Formula	Space group	Theory	Theoretical Eg [eV]	experiment
Si2Se	P21212, No. 18	HSE06+D3	0.77	-
aluminium niobate (AlNbO4)	P2/c, No. 13	HSE06	4.75	-
MgHgZn2Se4	I-42m	HSE06	1.98	-
Cu3Be	P4/mmm, No. 123	r²SCAN	0.00	-
zinc diphosphide (ZnP2)	P63/mmc, No. 194	optB86b-vdW	0.00	ZnP2 (P41212): band gap = 2.14 eV (300 K, indirect absorption edge)
MnFeP2	Pmc21, No. 26	r²SCAN	0.00	-
CdZn7Se8	F-43m	HSE06	2.15	-
CsTe2O6	R-3m, No. 166	HSE06 with spin-orbit coupling	1.59	band gap = 1.36 eV (powder, diffuse reflectance)
RbThF5	P21/c, No. 14	PBE0	9.85	-
CaSn(AsO4)2	C2/c, No. 15	HSE06	4.31	-
CsTlPb	Imma, No. 74	r²SCAN	0.00	-
microcline (KAlSi3O8)	-	r²SCAN	5.69	-
ScTi4N4	I4/m, No. 87	r²SCAN	0.00	-
MgGa2GeN4	I-42m, No. 121	DD-r²SCANH with spin-orbit coupling	4.01	-
BiZn2VO6	P-1, No. 2	r²SCAN	3.01	band gap = 2.4 eV (powder, diffuse reflectance)
AgCuCdSnS4	I-4, No. 82	HSE06	1.11	-